| formula | symmetry | method | remark | highest Γ-point phonon frequency [cm-1] | measured |
|---|---|---|---|---|---|
| Nb2MoN3 | Cmcm | DFT-LDA | without LO-TO splitting | 670 | - |
| AgBiO₂ | Pmc2₁, orthorhombic | GGA-PBE | without LO-TO splitting | 456 | - |
| PdCdO₃ | Cc, monoclinic | GGA-PBEsol | without LO-TO splitting | 684 | - |
| Hf₃C₂N | I4/mmm, tetragonal | GGA-PBEsol | without LO-TO splitting | 635 | - |
| Fe3CoPtNi | P3m1 | PET-OMat-S (machine-learned potential) | without LO-TO splitting | 259 | - |
| ZrSnN₂Cl₂ | C2/m, monoclinic | PET-OMat-S+D3(BJ) (machine-learned potential) | without LO-TO splitting | 662 | - |
| Hg2As3I | C2/c | GGA-PBEsol | without LO-TO splitting | 252 | - |
| CoCuAl₂ | Pmn2₁, orthorhombic | EAM (force field) | doubtful: it relaxed to a cell whose proportions differ from the given one's by over 8%; without LO-TO splitting | 319 | - |
| Si3GeSn2 | Cm | PET-OMAD-S (machine-learned potential) | without LO-TO splitting | 453 | - |
| NaScSTe | R3m, rhombohedral | GGA-PBEsol | without LO-TO splitting | 295 | - |
| ordered Mg₀.₆Zn₀.₄O | C2/m, monoclinic | GGA-PBEsol | without LO-TO splitting | 557 | - |
| PbSn₄ | I4̄m2, tetragonal | GGA-PBEsol | without LO-TO splitting | 175 | - |
| YAgIn | I4mm, tetragonal | GGA-PBE | without LO-TO splitting | 137 | - |
| HfZrN2 | P-6m2 | PET-OMAD-S (machine-learned potential) | without LO-TO splitting | 636 | - |
| In₂AlAs₂Sb | P3m1, trigonal | PET-OMAD-S (machine-learned potential) | without LO-TO splitting | 312 | - |
| Cu3Zn2 | Immm | PET-OMat-S (machine-learned potential) | without LO-TO splitting | 210 | - |
| Li2VAlO4 | Pmmn | PET-OMat-S (machine-learned potential) | without LO-TO splitting | 732 | - |
| NaLaOSe | R3m, rhombohedral | SevenNet-0+D3(BJ) (machine-learned potential) | without LO-TO splitting | 285 | - |
| ordered Sn₀.₅Ge₀.₅S₂ | P2/m, monoclinic | PET-OMat-S+D3(BJ) (machine-learned potential) | without LO-TO splitting | 364 | - |
| Ti₃Mo₄ | C2/m, monoclinic | EAM (force field) | without LO-TO splitting | 302 | - |
| Sb2SeTe2 | C2/m | GGA-PBEsol | without LO-TO splitting | 178 | Sb2SeTe2 (rhombohedral tetradymite-type, R-3m): highest zone-centre phonon 168 cm⁻¹ (300 K, polarised micro-Raman) |
| SnGeSb₂Te₅ | Cm, monoclinic | SevenNet-l3i5 (machine-learned potential) | without LO-TO splitting | 146 | - |
| Na₂LiSbO₄ | P6̄m2, hexagonal | MACE-MPA-0 (machine-learned potential) | without LO-TO splitting | 790 | - |
| Li₂Au₃Sn | C2/m, monoclinic | SevenNet-0 (machine-learned potential) | without LO-TO splitting | 296 | - |